Computed values

With r2SCAN+D3(BJ), we obtain for the point defect O_Cl (site 2 of 4) in SbI3Cl8 (P-1, no. 2) (1 in 24) a calculated width of the largest electronic gap close to E_F of 0.838 eV and a calculated energy gap between occupied and unoccupied states of 0.539 eV.
With PBEsol+D3(BJ), we obtain for the (110) facet of tetragonal GeS2 (I-42d, no. 122) (5.9 Å film) an electron affinity of 4.39 eV.
With DFT-r2SCAN, we obtain for the neutral point defect As_Sb in ordered InSb0.75As0.25 (P-43m, no. 215) (32-atom cell, from the pure elements) (remark: doubtful: it includes the strain energy of another functional's geometry) a ΔE_f of -0.10 eV.
With DFT-PBE, we obtain for the (100) facet of SnPb4S5 (I4/mmm, no. 139) (4.2 Å film) an electron affinity of 3.12 eV.
Calculations on GaAl2As3 (Cm) with DFT-PBEsol (remark: doubtful: it relaxed to a cell whose proportions differ from the given one's by over 8%) yield a calculated width of the largest electronic gap close to E_F of 1.350 eV and a calculated energy gap between occupied and unoccupied states of 1.350 eV.
With LAK, we obtain for the (100) facet of FeTeS (Pmn21, no. 31) (3.6 Å film) (remark: doubtful) an ionization energy of 4.96 eV.
With DFT-PBEsol, we obtain for Ni7Pt5Fe4 (P-4m2, no. 115) a mean density of states in a window of roughly ±0.4 eV centred on E_F of 0.901 states/eV per atom, a spin polarisation in the vicinity of the Fermi level of -51.54 % and a largest atomic spin magnetic moment of 3.027 μB.
Calculations on LaYCl6 (P-6) with DFT-PBE yield a direction-averaged optical dielectric constant of 3.897, a n_∞ (orientational average) of 1.974 and a birefringence (n_e − n_o) of 0.086.
With HSE06@PBE, we obtain for Nb2AsPO10 (P-4m2) a calculated bandgap energy of 5.24 eV.
With DFT-PBEsol, we obtain for the (10-10) facet of Ca2BaF6 (P-3m1, no. 164) (10.5 Å film) a mean nearest-neighbour distance of 2.289 Å, a slab thickness between the outermost nuclei of 9.773 Å and a shortest nearest-neighbor distance of 2.087 Å.
With DFT-PBEsol, we obtain for Pb6SeS2Te3 (Cm, no. 8) (remark: doubtful) a m_h* (harmonic average over directions) of 0.157 mₑ.
Calculations on a neutral Au-on-Sn antisite in AuSn (Cmcm) (under -1.5% of biaxial strain in the (11-20) plane, 32-atom cell, Sn-rich) with DFT-PBEsol (remark: doubtful) yield a ΔE_f of 1.16 eV.
Calculations on the (100) facet of Ga3In2N2As3 (Imm2, no. 44) (5.8 Å film) with rSCAN yield a work function of 4.77 eV.
Calculations on ZnAuTiHf3 (Cm, no. 8) with DFT-PBEsol yield a mean density of states in a window of roughly ±0.4 eV centred on E_F of 0.645 states/eV per atom and an energy relative to the composition-weighted average of Hf4AuZn and Ti4AuZn in their C2/m forms of 6.544 meV/atom.
With DFT-PBEsol, we obtain for WMoO6 (P4/n) a unit-cell parameter a of 5.211 Å and a unit cell dimension c of 7.941 Å.
With BLYP, we obtain for the (111) facet of Cu3Au-type Pt3V (4.5 Å film) a net magnetization of 0.13 μB/atom.
With PBEsol+U, we obtain for the (11-20) facet of ZnHgSSe (P3m1, no. 156) (8.0 Å film) (remark: doubtful: it includes the strain energy of another functional's geometry) a specific surface energy of 0.16 J/m².
With DFT-HSE06, we obtain for an atomically thin sheet of CrCl3 an electron affinity of 4.35 eV.
Calculations on ScYN2 (P4/mmm, no. 123) with DFT-PBE (remark: without LO-TO splitting) yield a highest optical phonon frequency at Γ of 512 cm-1.
With DFT-PBEsol, we obtain for the (110) facet of ordered In0.5Al0.5N (I-42d, no. 122) (6.6 Å film) a mean nearest-neighbour distance of 1.902 Å, a slab thickness between the outermost nuclei of 5.329 Å and a shortest nearest-neighbor distance of 1.799 Å.
Calculations on the (010) facet of AlInO3 (Cc, no. 9) (9.1 Å film) with DFT-PBEsol yield a mean nearest-neighbour distance of 1.806 Å and a shortest nearest-neighbor distance of 1.704 Å.
With PET-OMat-S (machine-learned potential), we obtain for the neutral point defect Ta_Zr in Ta2ZrC3 (P-3m1, no. 164) (24-atom cell, from the pure elements) a ΔE_f of 0.81 eV.
With DFT-PBEsol, we obtain for ordered Ga0.5Al0.5Sb (Pmc21, no. 26) a volume of 28.9 A^3/atom.
Calculations on MnCr2S4 (I41/amd) with r2SCAN0 yield a calculated width of the largest electronic gap close to E_F of 2.682 eV, a calculated energy gap between occupied and unoccupied states of 2.682 eV and a largest atomic spin magnetic moment of 4.451 μB. In the lab, MnCr2S4 (Fd-3m) shows an ordered moment of 4.7 μB (powder, for Mn, 4.2 K, neutron diffraction).
With DFT-r2SCAN, we obtain for K2BiNbO6 (Fm-3m) an enthalpy of formation of -2.04 eV/atom.
Calculations on NiRu (P4/mmm, no. 123) with DFT-PBE yield a volume of 12.4 A^3/atom.
Calculations on the neutral point defect V_Na in AlNaSi (P4/nmm, no. 129) (24-atom cell) with DFT-r2SCAN yield an average outward relaxation of the first-neighbor shell around the defect of -0.051 Å and a largest host-atom relaxation distance of 0.129 Å.
Calculations on the (010) facet of BiYbSb (Amm2, no. 38) (6.9 Å film) with DFT-PBE yield a specific surface energy of 0.68 J/m².
With DFT-r2SCAN, we obtain for the neutral point defect N_i in fcc Pt (27-atom cell) (remark: doubtful) a mean density of states in a window of roughly ±0.4 eV centred on E_F of 1.235 states/eV per atom.
With DFT-PBE, we obtain for MgZn3O4 (Pm) a m_e* of 0.22 mₑ.
Calculations on the (001) facet of In2Ni3Sb2 (C2/m, no. 12) (10.3 Å film) with DFT-r2SCAN yield a mean density of states in a window of roughly ±0.2 eV centred on E_F of 0.554 states/eV per atom.
Calculations on Ti2SrBaO6 (P4/mmm, no. 123) with MACE-MPA-0 (machine-learned potential) yield a volume of 12.7 A^3/atom.